Calculated properties

AgCNSe (Pnnm), on the lattice of AgCNS by PBEsol -> theoretical band gap 1.95 eV
Fe3AlInSi3 (P-1), +2% biaxial strain in the (001) plane, other dimensions held by r2SCAN -> mean in-plane stress, positive in tension 7.422 GPa
carbon dioxide (CO$_{2}$) (P4$_{2}$/mnm), at 2 GPa by LDA -> volume 11.2 Å³ per atom; vs observed: CO2 (Pa-3) at ambient pressure: volume 14.82 Å³/atom (150 K, diffraction)
Li2CrBr4 (C2/m) by HSE06 -> shortest distance from Li to its first shell of neighbours 2.686 Å, longest distance from Li to its first shell of neighbours 2.900 Å
Cd3Be3Se2Te4 (Cm) by HSE06 -> mean distance from the Be site to its 4 nearest neighbours 2.445 Å
SrPbZn2O2S2 (P3m1) by HSE06 -> theoretical band gap 3.33 eV
Fe$_{2}$Rh$_{3}$Pt$_{2}$ (C2/m) by r2SCAN (remark: not the ground state) -> volume 14.0 Å³ per atom
Ga5As4Sb (R-3m) by HSE06 (remark: doubtful: it includes the strain energy of another functional's geometry) -> formation energy -0.03 eV per atom
Nb$_{3}$PdO$_{8}$ (Cm) by SevenNet-0 (machine-learned potential) (remark: without LO-TO splitting) -> highest zone-center phonon 917 cm⁻¹
Co$_{2}$Pt$_{2}$PdNi (P4mm), -0.75% biaxial strain in the (001) plane by r2SCAN -> density of states within about 0.2 eV of the Fermi level 0.890 states/eV per atom, spin polarisation near the Fermi level -67.39 %, largest spin moment on one atom 2.202 μB
MgTi$_{3}$Cu$_{4}$ (R$\bar{3}$m) by SevenNet-0 (machine-learned potential) -> formation energy -0.10 eV per atom
Sc3CoIn2 (P4/mmm), at 5 GPa by PBEsol -> change in volume -5.094 %
NbSi3C4 (R3m) by LDA -> theoretical band gap 0.00 eV
Hg$_{5}$STe$_{4}$ (Imm2), +3% biaxial strain in the (010) plane, other dimensions held by r2SCAN -> mean distance to the nearest neighbour 2.780 Å, shortest distance from Hg to its first shell of neighbours 2.621 Å, longest distance from Hg to its first shell of neighbours 2.919 Å
MgGeTeO$_{6}$ (P312) by HSE06 -> volume 10.8 Å³ per atom
PdGaSn (R3m) by r2SCAN -> density of states within about 0.2 eV of the Fermi level 0.386 states/eV per atom, mean Fermi velocity 7.823 10⁵ m/s